[r²SCAN] SnB2ZrS3O3 [P1], on the lattice of PbB2ZrS3O3 (remark: without LO-TO splitting): highest phonon wavenumber at q = 0 (without LO–TO splitting) = 1296 1/cm
[HSE] Sc6Al2CN [Fm-3m], -1.2% uniaxial strain along [111]: DOS near E_F (about ±0.2 eV) = 0.258 states/eV per atom
[GGA-PBEsol] ZnCuAl [Ama2], on the lattice of AuCuAl: DOS near E_F (about ±0.2 eV) = 0.220 states/eV per atom, polarization-averaged intraband plasma energy = 5.046 eV, direction-averaged resistivity scaling figure of merit (ρ_0λ) = 17.02 10⁻¹⁶ Ω m²
[SevenNet-0 (machine-learned potential)] Hf2ZrRh [P4/mmm]: average volume per atom = 20.0 Å^3/atom
[r²SCAN] MgSiN2 [Cm] (remark: without LO-TO splitting): highest phonon wavenumber at q = 0 (without LO–TO splitting) = 988 1/cm [measured: MgSiN2 (wurtzite-derived orthorhombic, Pna21): highest zone-centre phonon 1026 cm⁻¹ (powder, Raman)]
[HISS] Sr2N2Cl [C2/c]: average volume per atom = 19.8 Å^3/atom
[r²SCAN] Hf2Nb2CN [Cmmm], on the lattice of Hf2Zr2CN: DOS near E_F (about ±0.2 eV) = 0.524 states/eV per atom, polarization-averaged intraband plasma energy = 3.824 eV, direction-averaged resistivity scaling figure of merit (ρ_0λ) = 14.56 10⁻¹⁶ Ω m²
[GGA-PBEsol] NiZnGaAl [F-43m]: minimum optical phonon frequency ω_min at the Γ point (imaginary modes negative) = 77.07 1/cm
[GFN1-xTB (tight binding)] Si3C2 [Cm], +1.6% biaxial strain in the (001) plane: average volume per atom = 13.2 Å^3/atom
[PET-OMat-S (machine-learned potential)] LaCu2Ga3 [P6/mmm], -1.6% biaxial strain in the (10-10) plane: minimum optical phonon frequency ω_min at the Γ point (imaginary modes negative) = 73.26 1/cm
[LDA] Pb2GeSn [P3m1], -2.4% biaxial strain in the (0001) plane: average volume per atom = 31.0 Å^3/atom
[PET-OMat-S (machine-learned potential)] Na2SnGeTe4 [Fmm2]: formation energy per atom = -0.40 eV per atom
[r2SCAN+D3(BJ)] ZrAs2O6F2 [P-3m1], on the lattice of ZrP2O6F2: nearest-neighbor distance averaged over all atoms = 1.682 Å, average nearest-neighbor distance at the 4-coordinate As site = 1.650 Å
[SevenNet-0 (machine-learned potential)] BaIrAs2 [R-3m] (remark: doubtful: it relaxed to a cell whose proportions differ from the given one's by over 8%): minimum optical phonon frequency ω_min at the Γ point (imaginary modes negative) = 50.84 1/cm
[HSE] SnO2 [Pnma]: average volume per atom = 11.6 Å^3/atom [measured: SnO2 (P42/mnm): volume 11.92 Å³/atom (diffraction)]
[r²SCAN] TiSn3S6Se2 [R-3m]: reciprocal of the direction-averaged inverse hole effective mass = 0.810 m0